Computed values

Q: What does PBEsol give for ZrGeSiN4 in Imma?
A: The effective mass of electrons is 0.36 m₀.

Task: estimate the r2SCAN result for Al3PAs2 in Imm2, orthorhombic.
Answer: bulk elastic modulus 81 GPa

Task: estimate the DD-RSH-CAM result for Hf2Sc2O7 in Fd-3m, cubic.
Answer: calculated bandgap 4.71 eV

Task: estimate the r2SCAN+D3(BJ) result for Bi2Sb2SeTe5 in C2/m, monoclinic.
Answer: effective mass of electrons 0.11 m₀

Q: What does MS-PBEl give for LaPt2Zn3 in P6/mmm?
A: The E_form is -0.72 eV/atom.

Q: What does HSE12 give for α-Rh2As?
A: The N(E) within ~0.2 eV of EF is 0.241 states/eV per atom and the avg. Fermi velocity vF is 11.82 10⁵ m/s.

Q: What does MACE-MPA-0 (machine-learned potential) give for Pd3Ta2 in Fmmm, orthorhombic?
A: The atomic volume is 16.3 A^3/atom.

Q: What does HSE12 give for VSc3O4Cl4 in Fmm2, orthorhombic?
A: The total magnetic moment per atom is 0.17 Bohr magnetons per atom.

Task: estimate the PET-MAD-S 1.6+D3(BJ) (machine-learned potential) result for 2H-tin disulfide in P-3m1, trigonal (applied [1-100]–[0001] shear of +1.5%) (remark: without LO-TO splitting).
Answer: maximum zone-center phonon frequency (no LO-TO splitting) 354 cm^-1
Measurements on unstrained SnS2 (P-3m1) find a highest zone-centre phonon of 339 cm⁻¹ (single crystal, room-temperature far-infrared reflectivity).

Q: What does rVV10 give for Zr2SSeTe2 in P3m1 (at 1.5 GPa)?
A: The atomic volume is 26.8 A^3/atom.

Q: What does r2SCAN give for PtBaN in P42/mmc, tetragonal?
A: The unit-cell parameter a is 3.858 angstrom, the c is 8.470 angstrom, the density ρ is 9.125 g/cm3 and the mean nearest-neighbour distance is 2.241 angstrom.

Task: estimate the PBEsol result for GeSi5 in Imm2, orthorhombic.
Answer: softest optical mode frequency at q = 0 (negative if unstable) 113.6 cm^-1, isotropic average of the lattice thermal conductivity tensor at 300 K 52.23 W/(m K) and κl,avg (300 K, no isotope scattering) 56.87 W/(m K)